Simulation summary

We ran r2SCAN on V₂AuC [P6₃/mmc] and found that its formation energy is -0.44 eV/atom.

When HgZnCr₂O₈ [P1̄] is calculated with r2SCAN+rVV10, the formation energy is -1.54 eV/atom.

When Rb2(NO2)Cl [Pmn21] is calculated with HSE06+D3, the formation energy is -1.39 eV/atom.

When Li₄BrCl₃ [Pm3̄m] is calculated with r2SCAN, the formation energy is -1.97 eV/atom.

When K₂Mg₃AgSb₃ [P6̄2m] is calculated with r2SCAN, the formation energy is -0.54 eV/atom.

We ran r2SCAN on NbSe₂ [Fd3̄m] and found that its formation energy is -0.91 eV/atom.

When BaMnSbF [P4/nmm] is calculated with r2SCAN, the formation energy is -2.09 eV/atom.

We ran r2SCAN on ScIrH [Pmma] and found that its formation energy is -0.81 eV/atom.

When Na₂Nb₄O₁₁ [Cmm2] is calculated with LDA, the formation energy is -2.86 eV/atom.

When BiTaOF6 [P21/m] is calculated with r2SCAN, the formation energy is -3.03 eV/atom.

We ran r2SCAN on BaLaIn₂ [Imm2] and found that its formation energy is -0.57 eV/atom.

We ran PBE+D3 on BiSBr [Pnma] and found that its formation energy is -0.55 eV/atom. In experiments on it, the formation enthalpy is -168.2 kJ/mol, or -0.5811 eV/atom (powder, 298 K, decomposition pressure measurements).